Na4Al2Si4O13 [I-42m]
functional: r2SCAN
atomic volume: 14.1 Å³ per atom

Mg<sub>3</sub>TeO<sub>6</sub> [R-3]
functional: r2SCAN
atomic volume: 11.0 Å³ per atom

CdNi<sub>2</sub>F<sub>9</sub> [P1]
functional: r2SCAN+U
atomic volume: 11.8 Å³ per atom

Tl2Cd3Se4 [Pmc21]
functional: r2SCAN+rVV10
atomic volume: 29.4 Å³ per atom

YNi<sub>4</sub>Be<sub>4</sub> [I4/mmm]
functional: r2SCAN
atomic volume: 11.2 Å³ per atom

K2ReCl6 [P4/mmm]
functional: r2SCAN+rVV10
atomic volume: 25.4 Å³ per atom
lab value: K2ReCl6 (Fm-3m): volume 26.64 Å³/atom (diffraction)

Re<sub>6</sub>Co<sub>6</sub>As [R-3m]
functional: r2SCAN
atomic volume: 12.4 Å³ per atom

CuMn<sub>2</sub>F<sub>6</sub> [Pbcn]
functional: r2SCAN+U
atomic volume: 12.2 Å³ per atom

CsNi<sub>3</sub>Sn<sub>4</sub>Ge [P6/mmm]
functional: r2SCAN
atomic volume: 25.0 Å³ per atom

Mg<sub>7</sub>Sn<sub>2</sub>Te<sub>3</sub> [R3m]
functional: r2SCAN
atomic volume: 30.2 Å³ per atom

MoP<sub>4</sub> [C2/c]
functional: r2SCAN
atomic volume: 16.3 Å³ per atom

cubic Rb<sub>2</sub>PtI<sub>6</sub>
functional: r2SCAN
atomic volume: 40.9 Å³ per atom
lab value: volume 39.20 Å³/atom (diffraction)